Computed values

According to HSE06, PaO$_2$H [No. 225] has a calculated least direct gap of 1.91 eV.
According to r2SCAN, Zr$_4$CoS$_8$ [No. 6] (remark: the magnetic order is undecided) has a net magnetic moment of 0.1 μB/atom.
According to r2SCAN, CuFeNa$_2$As$_2$ [No. 72] has a largest atomic moment of 3.08 μB, a magnetisation of 0.00 T, a size of the spin polarisation at Fermi level of 0.0 % and a lead of parallel spins over the best other order of -218 meV per magnetic atom.
At the r2SCAN level, Mn2FeNiBe4 [P4/mmm] shows a largest atomic moment of 2.95 μB, a magnetisation of 1.17 T, a size of the spin polarisation at Fermi level of 4 % and a lead of parallel spins over the best other order of 74 meV per magnetic atom.
According to r2SCAN, PtPdK$_2$Cs$_2$ [No. 187] has a net magnetic moment of 0.0 μB/atom.
According to PBE, MnSbS [No. 14] has a volume of 18 Å³/atom.
According to r2SCAN, Cs2B6H6 [Fm-3m] has a volume of 16 Å³/atom. As measured, Cs2B6H6 (Fm-3m) has a volume of 15.62 Å³/atom (diffraction).
At the r2SCAN level, GaTeI [No. 58] shows a net magnetic moment of 0.0 μB/atom.
At the r2SCAN level, Li2PrMg3Bi4 [P-3m1] shows a volume of 28 Å³/atom.
According to r2SCAN, AlNaS$_2$ [No. 164] has a net magnetic moment of 0.0 μB/atom.
At the r2SCAN level, SbXeF$_9$ [No. 1] shows a density of 3.96 g/cm³, an energy above competing phases of 48 meV/atom and a cohesive energy of 2.57 eV/atom. Experiment gives SbXeF9 (P21/c) a density of 3.92 g/cm³ (single crystal, calculated from X-ray cell, X-ray diffraction).
At the r²SCAN+U level, Fe$_2$LaAsF$_4$ [No. 5] shows a formation energy of -2.5 eV/atom.